DFT results

Formula & Symmetry & Method & Result & observed \\
\hline
GeLi$_{3}$N$_{2}$Sr & P2$_{1}$/m & DFT-PBEsol & average volume per atom 12.9 Å³ per atom & - \\
LiMg2AlS4 & I-4 & DFT-r2SCAN & ΔH$_{f}$ -1.56 eV atom⁻¹ & - \\
AuTh2N2 & I4/mmm & DFT-PBEsol & net magnetic moment μ 0.00 μB/atom & - \\
Ac$_{3}$F$_{2}$Si$_{3}$ & Cmcm & r²SCAN+rVV10, from the Fermi surface & ⟨ω$_{p}$⟩ 2.27 eV & - \\
Cl$_{2}$MoO$_{2}$ & Pna2$_{1}$ & DFT-HSE06 & calculated min. direct gap 3.60 eV & - \\
IrMgSn & F$\bar{4}$3m & DFT-PBEsol & rigidity modulus 36 GPa; elastic modulus (E) 97 GPa & - \\
AgCs$_{2}$CuO$_{2}$ & C2/m & r²SCAN+rVV10 & theoretical density 4.81 g/cm³; signed distance to the hull of all other phases (positive above) 49 meV/atom; cohesion energy 3.39 eV atom⁻¹ & - \\
B2 TiRu & Pm-3m & DFT-r2SCAN & average volume per atom 14.4 Å³ per atom & volume = 14.42 Å³/atom (diffraction) \\